Compound, Symmetry, System, Functional, Remark, Result, measured
ordered InSe0.625S0.375, Pm, -, PBE+D3(BJ), -, calculated widest gap near the Fermi level 0.523 eV; calculated gap between filled and empty levels 0.523 eV, -
chlorargyrite (silver chloride), -, "neutral Cl-site vacancy (V(Cl)), 32-atom cell", DFT-PBE, -, calculated widest gap near the Fermi level 1.342 eV; calculated gap between filled and empty levels 0.000 eV, undoped AgCl (Fm-3m): band gap 3.2 eV (298 K)
aluminum arsenide (AlAs), -, "neutral Al-on-As antisite defect (Al(As)), 32-atom cell", optB88-vdW, -, calculated widest gap near the Fermi level 0.691 eV; calculated gap between filled and empty levels 0.000 eV, "undoped AlAs (zincblende, F-43m): band gap 2.15 eV (300 K, indirect, excitonic gap, photoluminescence)"
omeiite (OsAs2), Pnnm, -, HSE06@PBE, -, calculated widest gap near the Fermi level 1.200 eV; calculated gap between filled and empty levels 1.200 eV, "optical gap 0.9 eV (300 K, direct)"
ScInGa2O6 (scandium indium gallium oxide), P-3m1, "neutral Ga-site vacancy (V(Ga)), 30-atom cell", DFT-PBEsol, -, calculated widest gap near the Fermi level 2.059 eV; calculated gap between filled and empty levels 0.000 eV, -
dolomite-type BaB2TiO6, -, "Sb-on-Ti substitution (Sb(Ti)), 1 in 4", DFT-r2SCAN, -, calculated widest gap near the Fermi level 2.393 eV; calculated gap between filled and empty levels 0.260 eV, -
Mg3Se2Te, P-3m1, "neutral Se-on-Te antisite, 54-atom cell", HSE06@PBE, -, calculated widest gap near the Fermi level 1.304 eV; calculated gap between filled and empty levels 1.304 eV, -
vanadium tetrafluoride (VF4), -, "O-on-F substitution (O(F)) (1-fold site) in a sheet, 12.5% O", DFT-HSE06, doubtful, calculated widest gap near the Fermi level 3.003 eV, -
MgZn2O3 (magnesium zinc oxide), R3, "neutral O-site vacancy (V(O)) (site 1 of 4), 24-atom cell", DFT-PBEsol, -, calculated widest gap near the Fermi level 1.611 eV; calculated gap between filled and empty levels 1.611 eV, "MgZn2O3 (alloy, P63mc): band gap 3.99 eV (film, optical transmission)"
alpha-Cs3Sb2Cl9, P321, -, HSE06@PBE, -, calculated widest gap near the Fermi level 3.099 eV; calculated gap between filled and empty levels 3.099 eV, "optical gap 2.86 eV (single crystal, 295 K, UV-vis absorption edge)"
ordered MoS1.25Se0.75, P3m1, "As-on-Se substitution (As(Se)) (site 2 of 3), 1 in 9", r2SCAN+D3(BJ)-ATM, -, calculated widest gap near the Fermi level 0.396 eV; calculated gap between filled and empty levels 0.000 eV, -
aluminum antimonide (AlSb), -, -, DFT-r2SCAN, -, calculated widest gap near the Fermi level 1.486 eV; calculated gap between filled and empty levels 1.486 eV, "band gap 1.62 eV (cubic, 298 K)"
ordered In0.8Al0.2P, I-4, "Ge-on-P substitution (Ge(P)) (next to 4 In), 1 in 15", DFT-PBEsol, -, calculated widest gap near the Fermi level 0.898 eV; calculated gap between filled and empty levels 0.000 eV, "In0.8Al0.2P (P63mc): band gap 1.8 eV (nanostructure, 300 K, broad cathodoluminescence peak assigned to the shell)"
ordered Mg0.5Cd0.25Zn0.25Te, P3m1, "neutral Cd-site vacancy (V(Cd)), 32-atom cell", DFT-PBE, -, calculated widest gap near the Fermi level 1.192 eV; calculated gap between filled and empty levels 0.000 eV, -
ordered Mg0.5Zn0.5O, P3m1, "Sn-on-Zn substitution (Sn(Zn)) (site 2 of 3), 1 in 9", DFT-PBEsol, -, calculated widest gap near the Fermi level 1.108 eV; calculated gap between filled and empty levels 1.108 eV, Mg0.5Zn0.5O (alloy): band gap 4.5 eV (film)
ordered ZnS0.5Se0.5, P-4m2, "neutral Se-on-S antisite defect (Se(S)), under -0.8% of biaxial strain in the (001) plane, 32-atom cell", HSE06@PBE, -, calculated widest gap near the Fermi level 2.740 eV; calculated gap between filled and empty levels 2.740 eV, -
ordered Ta0.5Nb0.5N, Cm, "Hf-on-Ta substitution (Hf(Ta)) (site 2 of 2), 1 in 8", RPBE, -, calculated widest gap near the Fermi level 0.519 eV; calculated gap between filled and empty levels 0.000 eV, -
ordered MoS1.5Se0.5, Pmn21, "neutral S-site vacancy (V(S)) (site 2 of 3), 24-atom cell", PBE0@PBE, -, calculated widest gap near the Fermi level 1.532 eV; calculated gap between filled and empty levels 1.532 eV, "MoS1.5Se0.5 (alloy, P63/mmc): optical gap 1.79 eV (1 layer, photoluminescence)"
In2GaP3 (indium gallium phosphide), I-4m2, "neutral Ga-on-P antisite defect (Ga(P)) (next to 2 Ga and 2 In), under -1% of biaxial strain in the (001) plane (on the ordered crystal's own axes), 30-atom cell", PBEsol+D3, -, calculated widest gap near the Fermi level 0.441 eV; calculated gap between filled and empty levels 0.000 eV, -
ordered MgSn0.5Ge0.5O3, R3, "neutral Mg-site vacancy (V(Mg)) (site 1 of 2), 40-atom cell", DFT-PBEsol, -, calculated widest gap near the Fermi level 2.210 eV; calculated gap between filled and empty levels 0.110 eV, -
rock-salt rubidium bromide, -, "S-on-Br substitution (S(Br)), 25% S", DFT-r2SCAN, -, calculated widest gap near the Fermi level 3.742 eV; calculated gap between filled and empty levels 0.000 eV, undoped RbBr (Fm-3m): band gap 7.7 eV (single crystal)
Mg2 S3 Se3 Sn1 Zn3, P31m, "Sb-on-Se substitution (Sb(Se)), 1 in 9", DFT-HSE06, "doubtful: the step to a band edge, which was taken from another method's bands, may not hold here", calculated widest gap near the Fermi level 0.570 eV; calculated gap between filled and empty levels 0.570 eV, -
potassium dichloroiodate (KICl2), P21/c, -, DFT-PBE, -, calculated widest gap near the Fermi level 2.210 eV; calculated gap between filled and empty levels 2.210 eV, -
ordered BeZn0.5Cd1.5Te3, P1, "neutral Zn-on-Be antisite defect (Zn(Be)) (site 2 of 2), 36-atom cell", HSE06@PBE, -, calculated widest gap near the Fermi level 2.241 eV; calculated gap between filled and empty levels 2.241 eV, -